DFT results

When CoAgAl (I4mm, No. 107) (uniaxially strained by +1.6% along [001]) is calculated with PBE, the unit-cell parameter a is 2.905 Å, the unit cell dimension c is 9.990 Å, the D_calc is 7.635 g/cm3, the mean nearest-neighbour (NN) spacing is 2.520 Å, the minimum first-shell distance around Al is 2.397 Å and the longest center-to-vertex distance in the Al coordination polyhedron is 2.397 Å.
When Mg₆AgSb (Amm2, No. 38) is calculated with LDA (remark: doubtful: it includes the strain energy of another functional's geometry), the ΔEf is -0.10 eV/atom.
We ran HSE06 on TcNBr (P-6m2, No. 187) and found that its calculated bandgap energy is 0.00 eV.
When RuPdGe (P4/nmm) is calculated with AM05, the net magnetic moment μ is 0.10 μ_B/atom.
We ran MACE-MPA-0 (machine-learned potential) on CdMn₃Se₄ (P3m1, No. 156) (+1.6% isotropic strain within the (0001) plane) and found that its atomic volume is 27.9 Å3/atom.
When MoAg (Cmmm, No. 65) is calculated with PBE, the density of states N(E) averaged over approximately EF ± 0.2 eV is 0.702 states/eV per atom and the Fermi-surface average of vF is 5.598 10⁵ m/s.
When Co₄NiSi₁₀ (C2/m, No. 12) is calculated with r2SCAN, the ΔEf is -0.42 eV/atom.
We ran PBEsol on GeSiN₂O (Cc, No. 9) (remark: without LO-TO splitting) and found that its highest optical phonon frequency at Γ is 982 cm-1.
When potassium chromite (R-3m, No. 166) is calculated with PBEsol (remark: not the ground state), the lowest ω_opt(Γ) (< 0 if imaginary) is 138.3 cm-1.
We ran PBE on ordered Ga₀.₅Al₀.₅P (P-4m2, No. 115) and found that its second-order elastic constant C33 is 124.6 GPa and its second-order elastic constant C44 is 62.21 GPa.
In experiments on unstrained SiC (cubic, F-43m), the smallest direct gap is 6.0 eV (300 K). When β-silicon carbide (+1.5% isotropic strain within the (110) plane) is calculated with PBEsol0, the calculated direct band gap is 6.217 eV.
When CoNi (Imma, No. 74) is calculated with MACE-MPA-0 (machine-learned potential), the atomic volume is 11.0 Å3/atom.
We ran r2SCAN+rVV10 on Hg₃Se₂ (P-42₁m, No. 113) and found that its calculated bandgap energy is 0.00 eV.
We ran PBE+D3(BJ) on ordered AlSe₀.₅S₀.₅ (P-6m2, No. 187) (-1.6% isotropic strain within the (0001) plane) and found that its unit-cell parameter a is 3.580 Å, its unit cell dimension c is 16.10 Å, its D_calc is 3.066 g/cm3, its mean nearest-neighbour (NN) spacing is 2.368 Å, its minimum first-shell distance around Al is 2.322 Å and its longest center-to-vertex distance in the Al coordination polyhedron is 2.573 Å.
When YSc2In3N6 (I4mm) is calculated with PET-OMAD-S (machine-learned potential), the Hill shear modulus is 108.1 GPa, the VRH-averaged elastic modulus E is 269.3 GPa, the frequency of the highest optical mode at Γ in the computed cell is 616.0 cm-1, the ΔE relative to the P4mm ordered structure (40% unlike pairs) is -4.320 meV/atom, the Poisson's ratio (Voigt–Reuss–Hill average) is 0.246 and the longitudinal sound velocity vl (polycrystalline) is 6.889 km s⁻¹.
We ran PBEsol on BaCaTi₂O₆ (P4/mmm, No. 123) (+0.5% isotropic strain within the (001) plane) and found that its effective mass of electrons is 0.56 m₀.
We ran rev-vdW-DF2 on GaB₃N₂P₂ (P3m1, No. 156) (cell parameters taken from AlB₃N₂P₂) (remark: doubtful: the gap is so narrow that the bands may be crossed or inverted) and found that its calculated direct band gap is 0.088 eV.
When Hf₂P₃I₃ (Pm, No. 6) (-2% isotropic strain within the (001) plane) is calculated with PBE+D3(BJ), the strain energy per atom is 5.593 meV/atom and the average in-plane stress (tensile positive) is -1.568 GPa.
We ran r2SCAN on WMoSe₂Te₂ (P3m1, No. 156) (+1.5% strain along the [11-20] axis, no transverse cell relaxation) and found that its calculated direct band gap is 1.127 eV.
When AgCuCoSn (Pmm2) (+1.5% shear strain between [010] and [100]) is calculated with PBE, the density of states N(E) averaged over approximately EF ± 0.2 eV is 0.459 states/eV per atom.
Experiment gives CdTe (F-43m) a Debye temperature of 160 K (calorimetric, limit T to 0 K). When cadmium telluride is calculated with PET-OMat-S (machine-learned potential), the Debye characteristic temperature from elastic data is 153.4 K.
We ran LDA on cubic perovskite cesium lead chloride (remark: doubtful: it includes the strain energy of another functional's geometry) and found that its ΔEf is -1.63 eV/atom.
When tantalum nitride (P-62m, No. 189) (-1.5% isotropic strain within the (10-10) plane) is calculated with r2SCAN, the density of states N(E) averaged over approximately EF ± 0.2 eV is 0.084 states/eV per atom, the strain energy per atom is 11.24 meV/atom and the average in-plane stress (tensile positive) is -10.50 GPa.
When unstrained Ti5Sn3 (P63/mcm) is measured, the volume is 19.13 Å³/atom (diffraction). When Ti₅Sn₃ (P6₃/mcm, No. 193) (-2.4% isotropic strain within the (0001) plane) is calculated with PBE, the atomic volume is 18.5 Å3/atom.